DFT results

## Pb3 Sn1 Te4 (Cmmm)
GGA-PBEsol results
computed largest energy gap near the Fermi level: 0.259 eV
computed HOMO-LUMO gap: 0.259 eV

## Cu3 Nb2 O8 (P$\bar{1}$), Cl at the O position ($\mathrm{Cl_{O}}$) (site 3 of 4), x_Cl = 6.25%
HSE results
remark: not the ground state; doubtful: the run may have ended in a false, metastable or unconverged electronic or spin state
computed largest energy gap near the Fermi level: 2.284 eV
computed HOMO-LUMO gap: 0.000 eV
measured: Cu3 Nb2 O8 (P-1): band gap 2.5 eV (film, 145 nm, 295 K, UV-vis absorption edge)

## rocksaline MgMoN$_2$, Ge at the Mo position ($\mathrm{Ge_{Mo}}$), x_Ge = 5.56%
HSE results
computed largest energy gap near the Fermi level: 1.111 eV
computed HOMO-LUMO gap: 0.138 eV

## Hg2 S3 Zn1 (C2)
DD-RSH-CAM results
computed largest energy gap near the Fermi level: 2.782 eV
computed HOMO-LUMO gap: 2.782 eV

## Cd1 Hg2 Mg1 Te4 (I$\bar{4}$2m), Zn at the Hg position ($\mathrm{Zn_{Hg}}$), 1 out of 8
r²SCAN results
computed largest energy gap near the Fermi level: 0.804 eV
computed HOMO-LUMO gap: 0.804 eV

## Ba1 Mg2 Sb2 (C2/c), Te at the Sb position ($\mathrm{Te_{Sb}}$), 1 out of 16
DFT-LDA results
computed largest energy gap near the Fermi level: 1.144 eV
computed HOMO-LUMO gap: 0.000 eV

## Ga2 In3 N8 Sc3 (P2/m), Sn at the Ga position ($\mathrm{Sn_{Ga}}$) (site 2 of 2), 1 out of 4
mBEEF results
computed largest energy gap near the Fermi level: 1.100 eV
computed HOMO-LUMO gap: 0.000 eV

## NbS$_3$-I (P$\bar{1}$), Pb at the Nb position ($\mathrm{Pb_{Nb}}$) (site 1 of 2), 1 out of 8
DFT-LDA results
computed largest energy gap near the Fermi level: 0.213 eV
computed HOMO-LUMO gap: 0.000 eV
measured: undoped NbS3 (P-1): band gap 1.0 eV (photoconduction edge)

## O3 Sn1 Sr1 (R$\bar{3}$c), Ag at the Sr position ($\mathrm{Ag_{Sr}}$), x_Ag = 25%
DD-PBE0 results
remark: doubtful: the cells may differ in a second way, such as a distortion that only some of them made, so their differences needn't come from the stated change
computed largest energy gap near the Fermi level: 2.513 eV
computed HOMO-LUMO gap: 2.513 eV
maximum local spin moment: 0.410 Bohr magnetons
measured: O3 Sn1 Sr1 (Pnma): optical gap 3.88 eV (298 K, direct allowed, undoped sample, UV-visible absorption)

## Ge1 Si7 (Pmn2$_1$)
HSE results
computed largest energy gap near the Fermi level: 1.108 eV
computed HOMO-LUMO gap: 1.108 eV

## Ca2LaTaO6 (R-3), neutral O vacancy, 30-atom cell
DD-PBE0 results
computed largest energy gap near the Fermi level: 3.549 eV
computed HOMO-LUMO gap: 2.158 eV

## Ca3 O4 Sr1 (Pm$\bar{3}$m), Rb at the Sr position ($\mathrm{Rb_{Sr}}$), 1 out of 8
HSE results
computed largest energy gap near the Fermi level: 4.237 eV
computed HOMO-LUMO gap: 0.000 eV
cell spin magnetic moment: 1 Bohr magnetons
maximum local spin moment: 0.168 Bohr magnetons